Simulation summary

When TaYN2O [Ima2] is calculated with DFT (PBEsol), the me* is 0.44 m_e. We ran DFT (PBEsol) on GaAl4N5 [Imm2] and found that its bulk modulus B0 is 199 GPa. We ran r2SCAN meta-GGA on Sn3Ba4Ge9 [Cm] (+1.6% [001] uniaxial strain, lateral dimensions fixed) and found that its average nearest-neighbor distance is 2.829 Å, its minimum first-shell distance around Ba is 3.390 Å and its maximum distance from Ba to its first-shell neighbors is 4.353 Å. We ran r2SCAN meta-GGA on YAP (yttrium monoaluminate) and found that its maximum distance from O to its first-shell neighbors is 1.919 Å. We ran GAM on V2ZnMgO6 [Amm2] (parallel magnetic moments) and found that its V/N is 14.5 Å³/atom. When Li3Ba2SrAsSb2 [Amm2] is calculated with SCAN (remark: doubtful: it includes the strain energy of another functional's geometry), the formation enthalpy is -1.02 eV atom⁻¹. When MgZnBa2 [Imm2] is calculated with DFT (PBEsol), the formation enthalpy is -0.07 eV atom⁻¹. When SnNb [I4/mmm] is calculated with DFT (PBEsol), the electronic DOS in a window of about ±0.2 eV centered on the Fermi energy is 0.747 states/eV per atom and the mean carrier speed at the Fermi energy is 3.666 10⁵ m/s. When Al2Cu3CoHf2 [P3m1] is calculated with DFT (PBEsol), the stiffness matrix element C33 is 262.6 GPa, the stiffness matrix element C44 is 69.69 GPa, the Poisson's ratio (Voigt–Reuss–Hill average) is 0.287, the longitudinal sound velocity vl (polycrystalline) is 5.185 km s⁻¹, the transverse wave speed cT in a polycrystalline solid is 2.833 km s⁻¹ and the θD from elastic constants is 385.2 K. We ran PET-OMAD-S (machine-learned potential) on Li8AgAuBr6 [Immm] (remark: without LO-TO splitting) and found that its top zone-centre optical mode is 372 cm⁻¹. We ran DFT-LDA on Ru2Bi3ScO9 [C2/m] (P = 20 GPa) and found that its theoretical energy band gap is 0.00 eV. We ran r2SCAN+D3(BJ) on C6H6O7 [P212121] (P = 1 GPa) and found that its lattice parameter a is 6.143 Å, its b is 8.237 Å, its length of lattice vector c is 13.18 Å, its volumetric mass density is 1.893 g/cm^3, its average nearest-neighbor distance is 1.129 Å and its minimum first-shell distance around O is 0.986 Å. As measured, C6H6O7 (P212121) has a = 6.266, b = 8.659, c = 13.504 Å (292 K, diffraction, on the paper's own axes). When GeSi5 [R32] is calculated with HSE06 hybrid DFT, the theoretical energy band gap is 0.97 eV. We ran DFT (PBEsol) on AlNi2Y2 [Immm] and found that its electronic DOS in a window of about ±0.2 eV centered on the Fermi energy is 0.738 states/eV per atom. When iron palladium (FePd) [R-3m] is calculated with DFT (PBEsol), the net magnetization is 1.57 μB per atom. As measured, FePd (alloy, Fm-3m) has a saturation moment per atom of 1.685 μB (magnetic induction). When NiIrMnTa [Pmmm] (cell parameters taken from VMnIrNi) is calculated with WC, the net magnetization is 0.30 μB per atom.